Crystal  Symmetry  System  Theory  Average volume per atom [Å3/atom]  measured
wulfenite (PbMoO4)  -  -  optB86b-vdW  14.8  volume 14.90 Å³/atom (diffraction)
Ag1 B1 S2  #15  -1% biaxial strain in the (001) plane  rVV10  19.6  -